Computed values

Formula  Symmetry  Case  Functional  V/N [Å3/atom]  experiment
K2MnGeF6  R-3, No. 148  parallel spin alignment  AM05  15.5  -
ScAsO3  R3m, No. 160  -  r2SCAN+D3(BJ)  14.4  -
Ag2Zn3Ga3  R32, No. 155  -  DFT-HSE06  16.6  -
MnCu3Al2  Cmmm  at 8 GPa  CHGNet 0.3.0 (machine-learned potential)  12.3  -
Co4Pt5Cd  P4/mmm, No. 123  -  DFT-r2SCAN  14.1  -
Co2HfSi2  I4/mmm, No. 139  +3% uniaxial deformation along [110]  DFT-r2SCAN  13.3  -
PtRhCo8  P4/m, No. 83  (001) biaxial strain, ε = +3%  DFT-r2SCAN  11.9  -
Ba2Sc2O5  P4/mmm  -  DFT-r2SCAN  15.8  -
SrCu2CdSb2  P-3m1, No. 164  -  PET-MAD-S 1.6 (machine-learned potential)  22.7  -
Ag2ZnSiS2Te2  C2  -  DFT-HSE06  25.5  -
SiO2  P212121, No. 19  -  MACE-MPA-0 (machine-learned potential)  15.5  volume 15.57 Å³/atom (diffraction)
MoCr5AlGa  Pmm2  +2.4% biaxial strain in the (001) plane  DFT-PBEsol  12.7  -